Calculated properties

## Sc$_2$Zr$_5$O$_{13}$ (scandium zirconium oxide) (No. 146)
r2SCAN results
magnetization M: 0.00 μ_B/atom

## BaAlBO4 (C2)
r2SCAN results
calculated density: 3.72 g/cm³
energy relative to competing phases: 75 meV atom⁻¹
cohesive energy per atom: 6.35 eV atom⁻¹

## Fe2VSe3 (Cmcm)
r2SCAN results
magnetization M: 0.00 μ_B/atom

## MnCo$_5$Al$_4$ intermetallic (No. 123), (110) surface
RPBE results
remark: on (110), next to Al, Co and Mn
DFT-RPBE energy of side-by-side N$_2$ dissociation products: -1.31 eV

## Ca$_2$MgCu$_2$ intermetallic (No. 15)
r2SCAN+rVV10 results
volume: 22.8 Å³ per atom

## TlIn$_{11}$(PF$_6$)$_{12}$ (No. 164)
HSE06 results
calculated electronic band gap: 5.70 eV

## melilite-type Eu$_2$MnSi$_2$O$_7$
r2SCAN results
largest atomic magnetic moment: 6.77 Bohr magnetons
magnetization: 0.62 T
energy by which FM order is favored over the best competing order: -14 meV per magnetic atom
lab value: ordered moment = 7.3 μB (for Eu, 3 K, neutron powder diffraction), saturation moment per atom = 0.75 μB (powder, M(H) up to 9 T at 1.8 K)

## Zn$_3$In$_2$S$_6$ (zinc indium sulfide) (No. 156)
r2SCAN+rVV10 results
calculated density: 4.38 g/cm³
energy relative to competing phases: 78 meV atom⁻¹
cohesive energy per atom: 3.43 eV atom⁻¹
lab value: Zn3In2S6 (hexagonal): density = 4.23 g/cm³

## hcp Hf (P63/mmc), (21-30) surface
r2SCAN+rVV10 results
E$_{vac}$ − E$_F$: 3.47 eV
lab value: Hf (P63/mmc): work function = 3.65 eV (polycrystal, preferred literature value)

## Hf2CAs (P63/mmc)
r2SCAN results
bulk modulus: 181 GPa

## Bi$_2$Ge$_2$S$_5$ (No. 164), S self-interstitial
the study of a defect in HSE06 (in r2SCAN+rVV10's lattice) results
HSE06 acceptor ionisation energy of the defect, measured from the top of the valence band: 0.26 eV
deepest defect energy level above the VBM or below the CBM, whichever is closer (DFT-HSE06): 0.26 eV

## HfCu$_6$Si$_2$ (hafnium copper silicide) (No. 123)
r2SCANh results
formation energy from the elements: -0.21 eV atom⁻¹